Calculated properties

According to DFT-PBEsol, BaSrMn₂O₆ (space group P-6m2) (spin-restricted) has a lattice parameter along the a axis of 5.515 Å, a c-axis lattice parameter of 4.707 Å, a calculated density of 5.770 g/cm^3 and a mean NN distance of 2.048 Å.
At the DFT (LDA) level, SnGe₄SeTe₄ (space group Cm) (-3% equibiaxial strain in (100), other strain components zero) (remark: doubtful: the gap is so narrow that the bands may be inverted) shows a mh* (harmonic average over directions) of 0.095 mₑ.
At the DFT-HSE06 level, a sheet of MoSSe (+3.6% uniaxial strain along a shortest lattice vector) shows a calculated direct gap Eg,dir of 1.854 eV.
At the PBE+U level, olivine-type LiNiAsO₄ shows a lattice parameter along the a axis of 10.43 Å, a b of 5.983 Å and a c-axis lattice parameter of 4.924 Å.
Experiment gives LiPd2Sn (Fm-3m) a volume of 15.36 Å³/atom (diffraction). At the rev-vdW-DF2 level, LiPd₂Sn (space group Fm-3m) shows a volume per atom of 16 A^3/atom.
According to PW91, InAl₂P₂Sb (space group P3m1) has a mh* (harmonic average over directions) of 0.224 mₑ.
According to DFT-PBEsol, Ca₃PSb (space group Pmm2) ((010)-plane biaxial strain: -1.5%) has a lattice parameter along the a axis of 4.498 Å, a b of 5.299 Å, a c-axis lattice parameter of 6.915 Å, a calculated density of 2.750 g/cm^3, a mean NN distance of 2.886 Å and a minimum first-shell coordination distance d_min of P of 2.833 Å.
As measured, MgF2 (P42/mnm) has a band gap of 12.0 eV. At the PBE0 level, rutile MgF₂ (space group P4₂/mnm) (initially in the rutile phase) shows a calculated energy gap of 9.9 eV.